L10 VPt, (100) in-plane biaxial strain of +3% by OFR2 -> volume per atom 14.5 Å³ per atom [experiment: unstrained VPt (P4/mmm): volume 14.08 Å³/atom (diffraction)]
InGa$_3$N$_3$As (Cm, No. 8), (010) in-plane biaxial strain of +3% by BEEF-vdW -> volume per atom 16.1 Å³ per atom